Computed values

CAM-B3LYP predicts that HfSiC2 [Cm] (in the TiSiC2 lattice) (remark: doubtful: a control may not isolate what it is meant to, or may not be quite as described) has a computed electronic band gap of 4.33 eV.

PBEsol+D3 predicts that Ag2GaBTe3Se [P1] has a mean atomic volume of 24.7 A^3/atom.

hybrid DFT (HSE06) predicts that alpha-aluminum arsenate (biaxial ε∥ = +0.75%, (0001) plane) has a mean atomic volume of 14.4 A^3/atom. Measurements on unstrained AlAsO4 (P3121) find a volume of 13.68 Å³/atom (diffraction).

DFT (r2SCAN) gives SnTlScBr6 [P312] (remark: doubtful) a hole effective mass mh* harmonically averaged over directions of 2.726 m_e.

hybrid DFT (HSE06) gives chalcopyrite magnesium silicon nitride a computed electronic band gap of 4.78 eV. In experiments on MgSiN2 (wurtzite-type superstructure, orthorhombic, Pna21), the band gap is 5.6 eV (powder, X-ray absorption and emission spectroscopy).

AM05 gives NiCo3Rh2 [C2/m] (remark: doubtful: it includes the strain energy of another functional's geometry) a formation energy from the elements of 0.08 eV/atom.

vdW-DF2 predicts that LaAl3 [R-3m] has a mean atomic volume of 22.4 A^3/atom.

DFT (PBEsol) predicts that Al5As3Se3 [Pmm2] has a lowest zone-center optical phonon frequency (negative if imaginary) of 45.40 1/cm.

optB88-vdW predicts that Pd3Mg2Sb [P-3m1] has a mean atomic volume of 17.0 A^3/atom.

optB86b-vdW gives LaCu2Sn3 [P6/mmm] (remark: doubtful) a density of states within about 0.2 eV of the Fermi energy of 0.448 states/eV per atom.

DD-RSH-CAM predicts that Ag3Na3Sb2 [R-3m] has a computed electronic band gap of 0.76 eV.

DFT (r2SCAN) gives Na2TlSbSe4 [I-42m] a lowest zone-center optical phonon frequency (negative if imaginary) of 25.90 1/cm, an average high-frequency dielectric constant of 5.471 and a long-wavelength index of refraction (isotropic average) of 2.339.